PBE+D3(BJ) gives ordered Si0.5Sn0.5 in P-6m2, No. 187 (-1.6% equibiaxial strain in (0001)) a V/N of 27 A^3/atom.

PBE+D3 predicts that zinc-blende ZnS (+2% axial strain in the [110] direction) has a me* of 0.18 m_e. In the lab, unstrained ZnS (zincblende, F-43m) shows an electron mass of 0.34 m_e (average mass at zone centre).

rSCAN gives ordered Rb0.5K0.5F in P4/mmm, No. 123 a me* of 0.51 m_e.

DFT (PBEsol) gives TaRu2Al in P4/mmm, No. 123 a N(E) within ~0.2 eV of EF of 0.124 states/eV per atom, a Hill shear modulus of 136.5 GPa, an isotropic Young's modulus in the Voigt–Reuss–Hill (VRH) scheme of 347.9 GPa, an elastic stiffness coefficient c11 of 415.4 GPa, an elastic stiffness coefficient c12 of 181.0 GPa and an elastic stiffness coefficient c13 of 168.4 GPa.

PET-OMat-S (machine-learned potential) gives rhombohedral tetraaluminium tricarbide (under an applied pressure of 2 GPa) a V/N of 12 A^3/atom. Measurements on Al4C3 (R-3m) at ambient pressure find a volume of 11.42 Å³/atom (diffraction).

DFT (r2SCAN) gives NaNCO in R3m (at 2.5 GPa) a V/N of 13 A^3/atom. As measured, NaNCO (R3m) at ambient pressure has a volume of 13.93 Å³/atom (diffraction).

DFT (PBE) gives LaPd2 in P6/mmm a V/N of 23 A^3/atom.

DFT (r2SCAN) predicts that hcp elemental magnesium has a V/N of 23 A^3/atom. Experimentally, it has a volume of 23.24 Å³/atom (diffraction).